r²SCAN+rVV10 run on rhombohedral Co2LiIO6 (space group R3) finished: calculated VBM–CBM gap = 0.83 eV
HISS run on tetragonal lanthanum copper oxide (LaCuO) (space group P4/nmm), on the lattice of LaAuO finished: calculated VBM–CBM gap = 0.00 eV
M06-SX run on monoclinic SnZn2SeS3 (space group Cm) finished: calculated VBM–CBM gap = 2.87 eV
HSE06 run on monoclinic NaKSb2O4 (space group C2) finished: calculated VBM–CBM gap = 2.99 eV
HSE06 run on orthorhombic IrRh3 intermetallic (space group Pmmm) finished: calculated VBM–CBM gap = 0.00 eV
r2SCAN run on trigonal scandium nitride (Sc2N) (space group P-3m1), on the lattice of Sc2O finished: calculated VBM–CBM gap = 0.00 eV
PBEsol run on Cu3Au-type SnNi3, +1.6% uniaxial strain along [001] finished: calculated VBM–CBM gap = 0.00 eV [measured: unstrained SnNi3 (P63/mmc): band gap 0 eV (metallic, no gap)]
HSE12s run on Rb2PdF5 (space group P4/mmm), at 2.5 GPa finished: calculated VBM–CBM gap = 0.00 eV
HSE06 run on Y2ScAg3O6 (space group C2/m) finished: calculated VBM–CBM gap = 3.72 eV
OFR2 run on cubic Sc3Au intermetallic (space group Pm-3n) finished: calculated VBM–CBM gap = 0.00 eV
SCAN+rVV10 run on hexagonal SiO2 (space group P6_322), +1.6% uniaxial strain along [0001] finished: calculated VBM–CBM gap = 6.01 eV [measured: unstrained SiO2 (quartz, P3121): band gap 9.0 eV (approximate)]
HSE06 run on monoclinic magnesium beryllium sulfide (Mg2BeS3) (space group Cc), +3% shear strain between [010] and [001] finished: calculated VBM–CBM gap = 4.35 eV
HSE06+D3 run on monoclinic ZrHfS2Se2 (space group Cm), +3% uniaxial strain along [010] finished: calculated VBM–CBM gap = 1.37 eV
HISS run on tetragonal ordered ZrIn0.5Al0.5 (space group P4/mmm), +1% biaxial strain in the (100) plane finished: calculated VBM–CBM gap = 0.00 eV
HSE06 run on rhombohedral ordered Mg0.6Zn0.4S (space group R3m) finished: calculated VBM–CBM gap = 3.67 eV
B1WC run on tetragonal potassium sodium selenide (KNaSe) (space group P4/nmm) finished: calculated VBM–CBM gap = 3.03 eV
r2SCAN run on trigonal Ga2B4As3Bi3 (space group P3m1), on the lattice of Ga2B4As3Sb3 finished: calculated VBM–CBM gap = 0.00 eV
PBEsol+SOC run on tetragonal W3Fe5 intermetallic (space group P4/mmm), at 1.5 GPa finished: calculated VBM–CBM gap = 0.00 eV
HSEsol run on cubic MgScZn2 intermetallic (space group Fm-3m) finished: calculated VBM–CBM gap = 0.00 eV
rMGGAC run on rhombohedral AlBN2 (space group R3m), -0.8% uniaxial strain along [0001] finished: calculated VBM–CBM gap = 4.10 eV
PBEsol run on tetragonal Ti4IrAg intermetallic (space group P4/mmm), at 2 GPa finished: calculated VBM–CBM gap = 0.00 eV
LDA run on chalcopyrite CuGaTe2 (space group I-42d) finished: calculated VBM–CBM gap = 0.38 eV [measured: band gap 1.23 eV (chalcopyrite)]
HSE06 run on monoclinic CaLa2Ni2 intermetallic (space group P2/m) finished: calculated VBM–CBM gap = 0.00 eV
DD-RSH-CAM run on tetragonal zinc tin selenide (Zn2SnSe4) (space group I-4), at 1.5 GPa finished: calculated VBM–CBM gap = 2.08 eV
DD-RSH-CAM run on RbKLi2Se2 (space group P4mm), +3% biaxial strain in the (110) plane, other dimensions held finished: calculated VBM–CBM gap = 4.11 eV
r²SCANh run on trigonal thallium lead gallium hydride (TlPbGaH6) (space group P3m1) finished: calculated VBM–CBM gap = 2.13 eV
DD-r²SCANH run on triclinic Ag3CuSi2Se6 (space group P1), at 1.5 GPa finished: calculated VBM–CBM gap = 1.78 eV
r2SCAN run on orthorhombic TiRuAl4 intermetallic (space group Amm2) finished: calculated VBM–CBM gap = 0.00 eV
r2SCAN run on RbNaS (space group P4/nmm) finished: calculated VBM–CBM gap = 2.97 eV
r2SCAN run on ScGaAl2N4 (space group Cm) finished: calculated VBM–CBM gap = 3.54 eV
RS-DDH run on monoclinic mercury magnesium zinc sulfide (Hg2Mg3ZnS6) (space group Cm) finished: calculated VBM–CBM gap = 2.35 eV
LDA (VWN) run on tetragonal TiRuAu2 intermetallic (space group P4/mmm) finished: calculated VBM–CBM gap = 0.00 eV